Compound & Symmetry & System & experiment & Method & Lattice thermal conductivity (a) [W/(m K)] & Lattice thermal conductivity (b) [W/(m K)] & Lattice thermal conductivity (c) [W/(m K)] \\
\hline
Sr₇Mn₄O₁₅ & P2₁/c & at 600 kelvin & - & r²SCAN+U & 1.1 & 1.2 & 1.4 \\
Cu₃SbSe₄ & I4̄2m & at 300 kelvin & thermal conductivity 2.91 W/(m K) (polycrystal, 300 K), thermal conductivity 3.11 W/(m K) (polycrystal, 300 K, laser flash) & r2SCAN meta-GGA & 4.9 & 4.9 & 4.2 \\
YInSe₃ & P3m1 & at 300 kelvin & - & r²SCAN+rVV10 & 8.0 & 8.0 & 1.3 \\
CsNaHfO₃ & Cmcm & at 300 kelvin & - & r2SCAN meta-GGA & 3.6 & 2.3 & 6.2 \\